First-principles data

## CrMo31O48 (R3)
r2SCAN+U results
volume per atom: 12 Å³ per atom

## Y4Si3 (I-43d)
revTPSS results
volume per atom: 24 Å³ per atom

## SrCuGa (P2_13)
r2SCAN+rVV10 results
volume per atom: 23 Å³ per atom

## NdMoBO6 (P2_1/c)
r2SCAN results
volume per atom: 12 Å³ per atom
expt.: volume = 12.36 Å³/atom (292 K, diffraction)

## Zr8Pt24B (P4mm), NM calculation
r2SCAN results
volume per atom: 16 Å³ per atom

## Ag8Cu8Zn8Sn7IrSe32 (C2)
r2SCAN+rVV10 results
volume per atom: 24 Å³ per atom

## CoSbSe (P2_13)
r2SCAN+rVV10 results
volume per atom: 18 Å³ per atom

## ScRh3As (I4mm)
r2SCAN results
volume per atom: 16 Å³ per atom

## olivine-type LiInGeO4
r2SCAN results
volume per atom: 12 Å³ per atom

## Mo2OsB2 (P4/mbm)
r2SCAN results
volume per atom: 11 Å³ per atom

## LaSnSbO6 (P312)
r2SCAN results
volume per atom: 14 Å³ per atom

## Th2Ni5B4 (C2/m)
r2SCAN results
volume per atom: 12 Å³ per atom